Calculated properties

Formula	Space group	Case	Method	Remark	Result	experiment
zinc-blende HgSe	-	-	r2SCAN	-	length of lattice vector a 6.184 Å; volumetric mass density 7.854 g/cm^3; mean NN distance 2.678 Å; min. Hg–1NN distance 2.678 Å; distance from Hg to its farthest first-shell neighbor 2.678 Å	a = 6.08 Å, density = 8.26 g/cm³ (cubic)
LaAu2Ga2	I4/mmm	-	PBEsol	-	C33 144.2 GPa; C44 34.55 GPa; Poisson's ratio (Hill) 0.366; longitudinal sound speed in the polycrystalline material 3.585 km s⁻¹; transverse sound velocity v_t of the polycrystalline aggregate 1.650 km s⁻¹; Debye temperature (elastic) 202.7 K	-
CoSnCl5F	P1, no. 1	under an applied pressure of 1 GPa	r2SCAN+rVV10	-	average volume per atom 20 Å³ per atom	-
WMoS4	P-6m2, no. 187	uniaxial strain ε = -1% along [11-20]	r2SCAN+rVV10	-	ΔE vs. the undeformed cell 1.369 meV/atom; applied uniaxial stress (σ > 0 for tension) -2.379 GPa	-
Ba2SrCaSb2	P-4m2	-	HSE06	-	calculated electronic band gap 0.0 eV	-
CsKMg2Sb2	P4mm, no. 99	-	PET-OMat-S+D3(BJ) (machine-learned potential)	-	formation energy -0.6 eV per atom	-
Pb2SSe	I41/amd	at 2 GPa	r2SCAN+SOC	-	average volume per atom 27 Å³ per atom	-
CsRb3K2As2	P3m1, no. 156	uniaxially strained by +2% along [0001], zero transverse strain	HSE06	-	calculated minimum direct band gap 0.616 eV	-
zinc-blende BP	-	-	r2SCAN	-	lattice thermal conductivity (κ_xx + κ_yy + κ_zz)/3 at 300 K 472.2 W/m-K; κ_l,avg (300 K, no isotope scattering) 525.0 W/m-K	thermal conductivity = 350 W/(m K) (300 K)
NbVC	P4/nmm, no. 129	-	PBEsol	-	formation energy -0.5 eV per atom	-
ZrMo4VN6	R3, no. 146	fixed ZrNb4VN6 cell	PBEsol	-	ρ_ph(300 K) in the ab plane 34.51 μΩ-cm; ρ_c (phonon-limited, 300 K) 386.9 μΩ-cm; λ_e-ph 0.619; electronic mean free path at T = 300 K 2.960 nm	-
Cu2SiS2Te	Imm2, no. 44	under an applied pressure of 16 GPa	r2SCAN	-	calculated electronic band gap 0.9 eV	-
Nb2CSb MAX phase	P6_3/mmc, no. 194	-	PBEsol	-	formation energy -0.5 eV per atom	-
Al5PSb4	R3m, no. 160	-	rMS-RPBEl	-	effective mass of electrons 0.19 m_0	-
Ca2Pd3Si	R-3m, no. 166	(11-20) in-plane biaxial strain of +1%	optPBE-vdW	-	DOS near E_F (about ±0.2 eV) 0.321 states/eV per atom; ΔE vs. the undeformed cell 2.076 meV/atom; mean in-plane stress (negative in compression) 1.740 GPa	-
Ti3As4	Pnma, no. 62	-	PBEsol	-	average volume per atom 18 Å³ per atom	-
MgCu2VTe4	I-42m, no. 121	-	HSE06	-	average volume per atom 29 Å³ per atom	-
La2NiO2	I4/mmm, no. 139	-	HSE12	-	frequency of the lowest Γ-point optical mode (negative values denote imaginary frequencies) 77.84 1/cm	-
Sc4InN2S	P-6m2, no. 187	-	PBEsol	doubtful	electron-phonon resistivity at 300 K 24 μΩ-cm	-
Ti2TaMo3	Cmmm, no. 65	-	PBEsol	-	average volume per atom 16 Å³ per atom	-
Ag2ZnIn	I-4m2, no. 119	-	PBEsol	-	C13 81.20 GPa; C33 120.8 GPa; C44 25.67 GPa; direction-averaged Drude plasma frequency 7.294 eV; unscreened plasma energy in the basal plane 7.775 eV; c-axis Drude plasma frequency 6.223 eV	-
K3BAsP	Cc, no. 9	-	BEEF-vdW	-	effective mass of electrons 0.55 m_0	-
Al2Tl2TeSe3	P3m1, no. 156	-	MACE-MPA-0 (machine-learned potential)	without LO-TO splitting	highest-frequency Γ mode without LO–TO splitting 307 1/cm	-
MgHgC4N4S4	I-4, no. 82	-	r2SCAN+SOC	-	formation energy -0.1 eV per atom	-
CoPt4Ni	P4/mmm, no. 123	uniaxial strain ε = +2.25% along [100]	PBEsol+SOC	-	DOS near E_F (about ±0.2 eV) 1.333 states/eV per atom; maximum local spin moment 1.904 Bohr magnetons; max. abs. orbital moment on a single atom 0.054 Bohr magnetons	-
AlNbO4	I-4m2, no. 119	initial space group Imm2	PBEsol	-	formation energy -2.8 eV per atom	-
TiW	Cmm2, no. 35	-	HSE06	-	calculated electronic band gap 0.0 eV	-
Ta3C2	R-3c, no. 167	-	r2SCAN+SOC	-	DOS near E_F (about ±0.2 eV) 0.424 states/eV per atom	-
NaPbTeF	P4/nmm	at 6 GPa	r2SCAN	-	average volume per atom 22 Å³ per atom	-
CrFe4	I4/mmm, no. 139	-	PET-OMat-S (machine-learned potential)	-	bulk modulus K 141 GPa	-
Hf2ZrSe4Te2	P3m1, no. 156	under an applied pressure of 1 GPa	rVV10	without LO-TO splitting	highest-frequency Γ mode without LO–TO splitting 237 1/cm	-
ScAlGa	I4/mmm, no. 139	-	PBEsol	-	in-plane ρλ product 13.61 10⁻¹⁶ Ω m²; c-axis resistivity–mean free path product 15.34 10⁻¹⁶ Ω m²; Poisson's ratio (Hill) 0.270; longitudinal sound speed in the polycrystalline material 5.880 km s⁻¹; transverse sound velocity v_t of the polycrystalline aggregate 3.301 km s⁻¹; Debye temperature (elastic) 418.1 K	-